Calculated properties

CrMo2NbN4 [#10], +1.5% uniaxial strain parallel to [100] / PET-OMat-S (machine-learned potential) / atomic volume: 10.0 Å^3/atom
ordered In0.5Ga0.5S [#160] / PBE+D3(BJ) / E_f: -0.65 eV per atom
TaN [#194], at the lattice parameters of MoN / WC / density of states within about 0.2 eV of the Fermi energy: 0.274 states/eV per atom
IrLiCs2C6N6 [#225] / GGA-PBEsol / length of lattice vector a: 10.68 Å / mass per unit volume: 3.382 g cm⁻³ / ⟨d_NN⟩: 1.616 Å / shortest C–neighbor distance in the first coordination shell: 1.173 Å / first-shell C bond distance (max.): 1.173 Å; vs experiment: a = 10.72 Å (diffraction)
PbSc3C [#221] / r²SCAN / density of states within about 0.2 eV of the Fermi energy: 0.501 states/eV per atom
CaF2-type Al2Pt, +2% isotropic strain within the (001) plane / MEAM (force field) / total energy per atom referenced to zero strain: -3.971 meV/atom / average in-plane stress (tensile positive): -0.597 GPa
RuIrCl6, 2D sheet, ε = +2% along the shortest lattice translation, zero transverse strain / GGA-PBEsol / net magnetization: 0.12 μB per atom
YSc2InN4 [P4mm] / GGA-PBE / electron band mass: 0.27 mₑ